Formula & Symmetry & System & experiment & Method & Remark & Volume [Å3/atom] \\
\hline
La3C2 & R-3m & at 5 GPa & - & r²SCAN & - & 23.3 \\
Cu₂CdGeSe₂Te₂ & Fmm2 & - & - & PBEsol & - & 25.2 \\
LaPtGe₂ & Cmcm & - & - & PBEsol & - & 20.6 \\
PbGeP₂ & I4̄2d & - & - & PBEsol & - & 22.9 \\
VCo₅Ga₆ & Immm & - & - & PBEsol & - & 12.1 \\
CO₂ & P4₂/mnm & - & CO2 (Pa-3): volume 14.82 Å³/atom (150 K, diffraction) & optB88-vdW & - & 13.7 \\
Nb₅Ni & Cmmm & -2% uniaxial strain parallel to [001] & unstrained Nb5Ni (Fd-3m): volume 16.44 Å³/atom (diffraction) & r²SCAN & - & 16.6 \\
MoPt₅Cu₄ & P4/mmm & - & - & SevenNet-0 (machine-learned potential) & - & 14.3 \\
Na₂BiSbO₄ & C2 & - & - & PBEsol & - & 15.2 \\
C₁₀H₁₆N₂S₂ & P1̄ & under 1 GPa & - & HSE06+D3 & - & 9.1 \\
Ni₄BSi & P4/mmm & - & - & optB88-vdW & - & 11.1 \\
KLaAs & Imm2 & at 6 GPa & - & PBEsol & - & 26.5 \\
MnCoB₂ & Pmc2₁ & under 4 GPa & - & LDA & doubtful & 7.4 \\
CaIrInSn & Cmc2₁ & under 2 GPa & - & PBEsol & - & 21.3 \\
In₂PbFeCl₆ & R3̄ & -0.8% uniaxial strain parallel to [112̄0] & - & MACE-MPA-0 (machine-learned potential) & - & 29.4 \\
alpha-Sr₂VO₄ & - & - & volume 13.22 Å³/atom (diffraction) & PBEsol & - & 12.9 \\